Simulation summary

AsCdSb<sub>3</sub>Zn (P2<sub>1</sub>/c), (210) surface by r2SCAN meta-GGA => surface formation energy 0.4 J/m^2
BaZn3GeN4 (Cm), (001) surface by r2SCAN meta-GGA (remark: may be polar) => surface formation energy 1.0 J/m^2
H<sub>2</sub>Mo (Fm-3m) by r2SCAN meta-GGA => magnetic moment 0.0 μB per atom
Heusler AlFe<sub>2</sub>V, (331) surface, non-spin-polarized by r2SCAN meta-GGA => surface formation energy 3.6 J/m^2
B<sub>2</sub>CaO<sub>4</sub> (P6/mcc) by r2SCAN meta-GGA => cell volume per atom 27 Å³ per atom; vs observed: B2CaO4 (Pccn): volume = 10.35 Å³/atom (diffraction)
As<sub>2</sub>CaLa (P6<sub>3</sub>/mmc), wavelength: 850, thickness: 1500, diameter: 20, bias: 2, gap: HSE06, bands: hse06 by AMSET (on HSE06's bands) => photodiode electron mobility μ<sub>n</sub> 25.9 cm² V⁻¹ s⁻¹, mobility μ<sub>p</sub> of holes in the photodiode material 114.1 cm² V⁻¹ s⁻¹
BaPd2Al2 (I4/mmm) by r2SCAN meta-GGA => density 5.92 g/cm3, E<sub>hull</sub> (compound itself excluded from the hull) 85 meV/atom, E<sub>coh</sub> 4.16 eV/atom, electronic DOS g(E<sub>F</sub>) 0.56 per eV per atom
GeHf<sub>3</sub>O<sub>16</sub>Zr<sub>4</sub> (P-42m) by HSE06 hybrid DFT => ΔE<sub>f</sub> -3.4 eV/atom
NO<sub>3</sub>PSi (P1) by r2SCAN meta-GGA => cell volume per atom 14 Å³ per atom
Bi<sub>2</sub>Na<sub>4</sub>Sr (I4<sub>1</sub>/amd) by HSE06+D3 => cell volume per atom 28 Å³ per atom
GeMgP<sub>2</sub> (I-42d) by DD-r2SCANH with spin-orbit coupling => E<sub>g</sub>^dir − E<sub>g</sub> (DD-r2SCANH) 0.00 eV
Be<sub>4</sub>C<sub>3</sub>Zr (R-3m) by r2SCAN meta-GGA => incompressibility 212 GPa
Li3Hg (Pm-3m) by r2SCAN meta-GGA => ΔE<sub>f</sub> -0.3 eV/atom
BBe<sub>2</sub>Cu<sub>5</sub>S<sub>10</sub>Si<sub>2</sub> (I-4) by r2SCAN meta-GGA => cell volume per atom 16 Å³ per atom
C<sub>3</sub>Ta<sub>4</sub> (R3m), (10-17) surface by r2SCAN meta-GGA => surface formation energy 2.6 J/m^2
BiPSeSn (R3m), (10-14) surface by r2SCAN meta-GGA => surface formation energy 0.3 J/m^2